LuFe4Al8 [I4/mmm, #139]
functional: r2SCAN
mean atomic volume: 14.4 Å³ per atom
measured: volume 14.77 Å³/atom (diffraction)

CaLaCoNbO6 [Pc, #7]
functional: HSE06
κ-weighted median phonon MFP (HSE06, BTE, 300 K): 31.0 nm
fraction of the scattering of heat-carrying phonons arising from four-phonon (4ph) processes in an HSE06 Boltzmann transport calculation at 300 K: 6.8 %

wurtzite ZnTe [P63mc], wavelength: 248
functional: HSE06 with independent particles
α at 248 nm based on the HSE06 electronic structure: 120.09 per μm
electronic contribution to the relative permittivity from HSE06 bands at the independent-particle level: 6.90
measured: ZnTe (F-43m): electronic permittivity 7.28 (300 K)

gallium dichloride (GaCl2) [Pnna, #52]
functional: a calculation of effective masses (r²SCAN on HSE06's structure, without spin-orbit coupling)
electron density-of-states effective mass: 2.55 m_0
density of states effective mass of holes mdh: 15.28 m_0
avg. mh*: 11.39 m_0
smallest splitting between the lowest and next conduction bands near the conduction band minimum: 0.00 eV
m*e along the lightest axis: 1.54 m_0
electron effective mass in the heaviest direction: 2.18 m_0